First-principles data

crystal  symmetry  case  functional  remark  result  observed
monoclinic HfTaPd10  C2/m, #12  -  r²SCAN+SOC  -  density of electronic states g(E) within roughly 0.4 eV on either side of the Fermi level 0.461 states/eV per atom; energy of mixing ΔE_mix (reference states: TaPd5 and HfPd5, both in space group Cmmm) -2.077 meV atom⁻¹  -
orthorhombic LiO3  Imm2, #44  -  MS0  -  density of electronic states g(E) within roughly 0.4 eV on either side of the Fermi level 0.213 states/eV per atom  -
trigonal P  P-3m1, #164  -  HSE06+D3(BJ)  doubtful: it relaxed to a cell whose proportions differ from the given one's by over 8%  density of electronic states g(E) within roughly 0.4 eV on either side of the Fermi level 0.139 states/eV per atom  -
monoclinic Mg6Ga3Si2Ge  C2, #5  -  r2SCAN  -  density of electronic states g(E) within roughly 0.4 eV on either side of the Fermi level 0.180 states/eV per atom  -
rhombohedral FeRh2In  R-3m, #166  (0001) plane strained biaxially by +2%  HSE06  not the ground state  density of electronic states g(E) within roughly 0.4 eV on either side of the Fermi level 0.355 states/eV per atom; Γ-point frequency of the computational cell's topmost phonon branch 211.6 cm⁻¹; max. atomic spin moment m_s 3.814 μ_B; strain energy 11.86 meV atom⁻¹; half-trace of the in-plane stress tensor (compression negative) 6.289 GPa  -
orthorhombic FeBiO4  Cmmm, #65  -  r2SCAN  -  density of electronic states g(E) within roughly 0.4 eV on either side of the Fermi level 0.124 states/eV per atom; spin polarization near the Fermi level 64.38 %; max. atomic spin moment m_s 4.051 μ_B  -
orthorhombic La3Ti3Al2C2  Fmmm, #69  -  SCAN  -  density of electronic states g(E) within roughly 0.4 eV on either side of the Fermi level 0.831 states/eV per atom  -
orthorhombic Gd2Co5IrPt4  Immm, #71  -  PBEsol  -  density of electronic states g(E) within roughly 0.4 eV on either side of the Fermi level 1.278 states/eV per atom; spin polarization near the Fermi level -44.12 %; isotropic shear modulus μ (Hill approximation) 69.25 GPa; E_VRH 183.6 GPa; Γ-point frequency of the computational cell's topmost phonon branch 257.6 cm⁻¹; max. atomic spin moment m_s 6.861 μ_B  -
orthorhombic Ni3InSn2  Cmmm, #65  -  HSE06  -  density of electronic states g(E) within roughly 0.4 eV on either side of the Fermi level 0.255 states/eV per atom  -
cubic ZrC  -  -  LDA  -  density of electronic states g(E) within roughly 0.4 eV on either side of the Fermi level 0.158 states/eV per atom  -
trigonal W2Ti2S7Se  P3m1, #156  (0001) plane strained biaxially by +1.5%  HSE06+D3(BJ)  -  density of electronic states g(E) within roughly 0.4 eV on either side of the Fermi level 0.179 states/eV per atom; strain energy 6.773 meV atom⁻¹; half-trace of the in-plane stress tensor (compression negative) 3.981 GPa  -
spinel MgV2O4  Fd-3m  +1.6% uniaxial strain along [001]  PBEsol+SOC  not the ground state  density of electronic states g(E) within roughly 0.4 eV on either side of the Fermi level 0.644 states/eV per atom; max. atomic spin moment m_s 1.748 μ_B; maximum absolute m_orb over all atomic sites 0.038 μ_B  MgV2O4 (Fd-3m): ordered moment = 0.47 μB (for V, the component along c, at a low temperature, by neutron diffraction, on a single crystal)